Computed values

hexagonal K3Bi in P63/mmc, (0001) surface, 10.9 Å film | DFT-LDA | calculated E$_g$^dir: 0.334 eV
orthorhombic Cd$_2$ZnSe$_3$ in Imm2, orthorhombic, (010) face, d$_{slab}$ = 18.9 Å | HSE06 hybrid DFT | calculated E$_g$^dir: 1.954 eV; vs measured: bulk Cd2ZnSe3 (alloy, P63mc): band gap = 1.99 eV (295 K, photoluminescence)
Na3AuO2 in P42/mnm | r2SCAN+D3(BJ)-ATM | calculated E$_g$^dir: 2.062 eV
monoclinic KAuCdS$_2$ in P2/c, monoclinic | HISS | calculated E$_g$^dir: 3.854 eV | m$_h$* (harmonic average over directions): 0.909 m0
triclinic CsGaCl$_3$ in P$\bar{1}$, triclinic | HSE06 hybrid DFT | calculated E$_g$^dir: 5.011 eV
orthorhombic LiCaAs in Pnma, orthorhombic, (001) face, d$_{slab}$ = 11.8 Å | HSE06 hybrid DFT | calculated E$_g$^dir: 1.256 eV
trigonal B$_3$P$_2$As in P3m1, trigonal | GLLB-SC | calculated E$_g$^dir: 3.228 eV
monoclinic Ta$_2$SnO$_6$ in C2/m, monoclinic, (010) face, d$_{slab}$ = 5.8 Å | HISS | calculated E$_g$^dir: 4.397 eV
orthorhombic boron monoselenide (BSe) in Fmm2, orthorhombic, two-dimensional crystal, 4L | r2SCAN+D3(BJ) | calculated E$_g$^dir: 3.082 eV
GaNbO4 in Pnc2 | HSE06 hybrid DFT | calculated E$_g$^dir: 4.907 eV
Fr$_2$Se, (110)-cut slab, roughly 15 Å in thickness, outermost Fr sites occupied by Rb | GGA-PBEsol | calculated E$_g$^dir: 1.343 eV
Ga3N2P in Cmc21 | HISS | calculated E$_g$^dir: 3.571 eV
orthorhombic GeSi$_5$ in Pmn2$_1$, orthorhombic, (010) face, 11.6-Å-thick slab passivated with hydrogen | HSE06 hybrid DFT | calculated E$_g$^dir: 1.535 eV | surface energy γ relative to the bulk crystal and gas-phase H$_2$: 0.196 J m⁻²
InGa4As4Sb in Imm2, (100) surface, 8.3 Å film | HSE06 hybrid DFT | calculated E$_g$^dir: 1.342 eV
monoclinic HfZr$_2$TiS$_8$ in Pm, monoclinic, two-dimensional crystal, 2L | HISS | calculated E$_g$^dir: 1.935 eV | m$_h$* (harmonic average over directions): 0.261 m0
orthorhombic Ba$_2$MgAs$_2$ in Cmc2$_1$, orthorhombic, (100) face, d$_{slab}$ = 6.8 Å | HSE06 hybrid DFT | calculated E$_g$^dir: 0.672 eV
La2O3 in R-3c, (0001) surface, 7.7 Å film | HISS+SOC | calculated E$_g$^dir: 3.768 eV; vs measured: La2O3 (C-form, Ia-3): optical gap = 5.6 eV (film, onset of strong absorption, UV absorption edge)
Mo2 S1 Se1 Te2 in C2/m | r2SCAN+D3(BJ) | calculated E$_g$^dir: 1.061 eV
tetragonal Rb$_2$TiCl$_4$Br$_2$ in I4/mmm, tetragonal | HSE06 hybrid DFT | calculated E$_g$^dir: 3.152 eV
trigonal In$_3$SeF$_7$ in P3m1, trigonal | HSE06+D3 | calculated E$_g$^dir: 4.027 eV
trigonal MgCd$_2$Zn$_3$S$_6$ in P31m, trigonal, (10$\bar{1}$0) face, d$_{slab}$ = 5.9 Å | HSE06 hybrid DFT | calculated E$_g$^dir: 3.589 eV
monoclinic Cu$_2$HfSe$_2$Te in C2/m, monoclinic, (110) face, d$_{slab}$ = 11.5 Å | HSE06 hybrid DFT | calculated E$_g$^dir: 1.823 eV
In4P3As in R3m | HSE06 hybrid DFT | calculated E$_g$^dir: 1.007 eV
monoclinic Sn$_3$Se$_3$S in P2$_1$/m, monoclinic, two-dimensional crystal, 2L | HSE06 hybrid DFT | calculated E$_g$^dir: 0.721 eV